Simulation summary

1. RhPt2Ni (space group P3m1), on the lattice of CoPt2Ni: DFT (r2SCAN) mean distance to the nearest neighbour 2.554 Å, mean distance from the Rh site to its 12 nearest neighbours 2.646 Å
2. orthorhombic NiGe (space group Pnma), -1.6% uniaxial strain along [100]: DFT (r2SCAN) volume 13.2 Å³/atom; vs lab value: unstrained NiGe (Pnma): volume = 13.40 Å³/atom (diffraction)
3. tetragonal SrCaTa2O6 (space group I-42m), 12 GPa: vdW-DF volume 12.5 Å³/atom
4. monoclinic HfGeSi2O8 (space group P2): MACE-MPA-0 (machine-learned potential) volume 10.5 Å³/atom
5. rhombohedral InBPSb (space group R3m), 3 GPa: HSE06@PBE calculated band gap 0.95 eV
6. hexagonal PbBPF10 (space group P-62m), using the BaBPF10 cell parameters: DFT-PBE mean distance to the nearest neighbour 1.634 Å, mean distance from the Pb site to its 9 nearest neighbours 2.753 Å
7. cubic ThGd (space group Pm-3m): DFT-PBEsol (remark: not the ground state; without LO-TO splitting) highest zone-center phonon frequency 98 cm-1
8. FePtPdNi (space group Pmmm): DFT (LDA) (remark: doubtful: it includes the strain energy of another functional's geometry) formation energy -0.09 eV/atom
9. Zr2S3Te (space group P3m1), -3% biaxial strain in the (0001) plane: PBE+D3(BJ) lattice constant a 3.487 Å, lattice constant c 12.69 Å, density 5.051 g/cm³, mean distance to the nearest neighbour 2.605 Å, shortest distance from S to its first shell of neighbours 2.500 Å, longest distance from S to its first shell of neighbours 2.569 Å
10. orthorhombic ordered Ta0.5Nb0.5P (space group Imm2), +2.25% uniaxial strain parallel to [010]: revPBE calculated band gap 0.00 eV
11. rhombohedral InGaAl2S6 (space group R3): DFT-PBEsol hole mass (harmonic mean over directions) 0.629 m_e
12. Sn2Pt2S7Se (space group Cm), -2% uniaxial strain along [010]: DFT-PBE hole mass (harmonic mean over directions) 0.677 m_e, energy relative to the unstrained cell 2.414 meV/atom, uniaxial stress, positive in tension -1.631 GPa